First-principles data

| formula | symmetry | method | remark | result | observed |
|---|---|---|---|---|---|
| Cu3Mg2SbO6 | R-3c | hybrid DFT (HSE06) | - | computed minimum direct band gap 2.53 eV; theoretical density 5.30 g/cm³; energy relative to competing phases -46 meV/atom | - |
| wolframite-type MnMoO4 | P2/c | hybrid DFT (HSE06) | - | computed minimum direct band gap 2.36 eV; computed energy gap including spin-orbit interaction 2.25 eV | - |
| Ca2RuO4 | Pbca | hybrid DFT (HSE06) | - | computed minimum direct band gap 2.08 eV; theoretical density 4.58 g/cm³; energy relative to competing phases -4 meV/atom | - |
| ZnBeS2 | I-42d | hybrid DFT (HSE06) | - | computed minimum direct band gap 4.15 eV | - |
| TeO2 | P4_32_12 | hybrid DFT (HSE06) | - | computed minimum direct band gap 4.29 eV; computed energy gap including spin-orbit interaction 4.11 eV | smallest direct gap 3.79 eV (alpha-TeO2 (paratellurite), powder, diffuse reflectance spectroscopy), optical gap 3.75 eV (α) |
| Cu2SiS3 | Imm2 | DFT (r2SCAN) | - | computed minimum direct band gap 0.42 eV | Cu2SiS3 (Cc): band gap 2.56 eV (powder) |
| InS | I4/mmm | HSEsol | - | computed minimum direct band gap 1.82 eV; theoretical density 5.67 g/cm³; energy relative to competing phases 42 meV/atom | InS (orthorhombic, Pnnm): density 5.2 g/cm³ (298 K); InS (β, orthorhombic): smallest direct gap 2.58 eV |
| Sr2ZnN2 | I4/mmm | hybrid DFT (HSE06) | - | computed minimum direct band gap 1.67 eV; computed energy gap including spin-orbit interaction 1.64 eV | - |
| Bi4As2S3 | P-3m1 | hybrid DFT (HSE06) | - | computed minimum direct band gap 1.09 eV | - |
| Fe2(C2H10N2)(SO4)2F2·2H2O | P-1 | hybrid DFT (HSE06) | - | computed minimum direct band gap 4.40 eV | - |
| Li2HfO3 | C2/m | hybrid DFT (HSE06) | - | computed minimum direct band gap 6.28 eV | - |
| In4Sn3O12 | P-1 | hybrid DFT (HSE06) | - | computed minimum direct band gap 2.80 eV | In4Sn3O12 (R-3): optical gap 3.5 eV (rough estimate from transmission spectrum, degenerate n-type sputtered film, optical transmission) |
| Bi6WO12 | R-3 | hybrid DFT (HSE06) | - | computed minimum direct band gap 3.61 eV; computed energy gap including spin-orbit interaction 2.76 eV | - |
| MnGe2Se4 | Cc | hybrid DFT (HSE06) | - | computed minimum direct band gap 2.17 eV; computed energy gap including spin-orbit interaction 2.16 eV | - |
| RbLaF4 | Pnma | hybrid DFT (HSE06) | - | computed minimum direct band gap 9.21 eV | - |
| BaSrInSbO6 | F-43m | hybrid DFT (HSE06) | - | computed minimum direct band gap 3.01 eV; computed energy gap including spin-orbit interaction 3.01 eV | - |
| HfTi2O6 | Pbcn | hybrid DFT (HSE06) | - | computed minimum direct band gap 4.87 eV; computed energy gap including spin-orbit interaction 4.85 eV | - |
| BaCuBr3 | P21/c | hybrid DFT (HSE06) | - | computed minimum direct band gap 4.13 eV | - |
| BaY2O4 | Pnma | hybrid DFT (HSE06) | - | computed minimum direct band gap 4.84 eV | - |
| CsDySiS4 | P2_12_12_1 | hybrid DFT (HSE06) | 4f levels left out | computed minimum direct band gap 3.99 eV; computed energy gap including spin-orbit interaction 3.94 eV | - |
| Rb3SbSe3 | P2_13 | hybrid DFT (HSE06) | - | computed minimum direct band gap 3.17 eV; computed energy gap including spin-orbit interaction 3.04 eV | - |
| orthorhombic BaBr2 | - | hybrid DFT (HSE06) | - | computed minimum direct band gap 5.43 eV | - |
| Cd4MnTe5 | I-4 | hybrid DFT (HSE06) | - | computed minimum direct band gap 1.93 eV | Cd4MnTe5 (alloy, F-43m): band gap 1.72 eV (UV-visible-NIR absorption edge) |
| BaCu2GeS4 | P3121 | hybrid DFT (HSE06) | - | computed minimum direct band gap 2.39 eV; computed energy gap including spin-orbit interaction 2.38 eV | band gap 2.49 eV (UV-vis diffuse reflectance), band gap 2.47 eV (powder) |
| NZP-type KZr2(AsO4)3 | - | hybrid DFT (HSE06) | - | computed minimum direct band gap 6.29 eV | - |
| MgAlO(PO4) | Pnnm | hybrid DFT (HSE06) | - | computed minimum direct band gap 6.11 eV | - |
| NiWO4 | P2/c | DFT (r2SCAN) | - | computed minimum direct band gap 2.29 eV | NiWO4 (P2/c): smallest direct gap 3.0 eV (nanostructure, UV-Vis-NIR absorbance) |
| 2H-AgAlO2 | - | r2SCANh | - | computed minimum direct band gap 3.92 eV; theoretical density 6.33 g/cm³; energy relative to competing phases -52 meV/atom | - |
| CdGe2O5 | P-1 | hybrid DFT (HSE06) | - | computed minimum direct band gap 3.71 eV; computed energy gap including spin-orbit interaction 3.56 eV | - |
| NdCrO4 | I4_1/amd | r2SCAN+U | 4f levels left out | computed minimum direct band gap 0.46 eV | - |
| Ba2RuO3 | Immm | DFT (r2SCAN) | - | computed minimum direct band gap 0.43 eV | - |
| RbSbS3 | P2_1 | hybrid DFT (HSE06) | - | computed minimum direct band gap 2.52 eV; computed energy gap including spin-orbit interaction 2.43 eV | - |